DFT results

[PBEsol] rock-salt strontium monotelluride: average electronic part of the relative permittivity = 6.235, zero-frequency electronic refractive index (directional average) = 2.497, optical birefringence (extraordinary minus ordinary) = 0.000 [lab value: refractive index = 2.408 (at 589 nm)]
[PBEsol] Al6Sb2PAs3 (P31m) (remark: doubtful): average electronic part of the relative permittivity = 10.38, zero-frequency electronic refractive index (directional average) = 3.222
[PBEsol] HfTiSnSiO8 (I-4m2): average electronic part of the relative permittivity = 5.312, zero-frequency electronic refractive index (directional average) = 2.305, optical birefringence (extraordinary minus ordinary) = 0.054
[PBE] scheelite lutetium vanadate: average electronic part of the relative permittivity = 5.084, zero-frequency electronic refractive index (directional average) = 2.255, optical birefringence (extraordinary minus ordinary) = -0.123
[PBE] Yb4SO3 (Pm-3m): average electronic part of the relative permittivity = 4.478, zero-frequency electronic refractive index (directional average) = 2.116, optical birefringence (extraordinary minus ordinary) = 0.000
[PBEsol] zinc telluride (remark: doubtful): average electronic part of the relative permittivity = 9.136, zero-frequency electronic refractive index (directional average) = 3.023 [lab value: electronic permittivity = 7.3 (optical dielectric constant), refractive index = 2.8 (zincblende, at 1030 nm)]
[PBE] B1 sodium fluoride: average electronic part of the relative permittivity = 1.863, zero-frequency electronic refractive index (directional average) = 1.365, optical birefringence (extraordinary minus ordinary) = 0.000 [lab value: electronic permittivity = 1.7 (table mostly at 300 K), refractive index = 1.3319 (at 405 nm)]
[PBEsol+D3(BJ)] K2AlInTe4 (I-42m): average electronic part of the relative permittivity = 8.065, zero-frequency electronic refractive index (directional average) = 2.840
[PBEsol] lithium nitrate (R-3c): average electronic part of the relative permittivity = 2.714, zero-frequency electronic refractive index (directional average) = 1.647, optical birefringence (extraordinary minus ordinary) = -0.283 [lab value: refractive index = 1.429 (powder, at 589 nm, along c, grain immersion in white light)]
[PBE+D3(BJ)] rhombohedral moly disulfide (remark: doubtful): average electronic part of the relative permittivity = 13.06, zero-frequency electronic refractive index (directional average) = 3.615 [lab value: refractive index = 4.12 (3-layer polytype, at 1520 nm, in the basal plane, s-SNOM imaging of waveguide modes); MoS2 (2H, P63/mmc): electronic permittivity = 6.25 (single crystal, along c, 298 K, infrared reflectance)]
[PBEsol] NaPb2ReO6 (Fm-3m): average electronic part of the relative permittivity = 7.262, zero-frequency electronic refractive index (directional average) = 2.695, optical birefringence (extraordinary minus ordinary) = 0.000
[PBEsol] AlRhTa2O8 (Imm2) (remark: doubtful): average electronic part of the relative permittivity = 6.496, zero-frequency electronic refractive index (directional average) = 2.549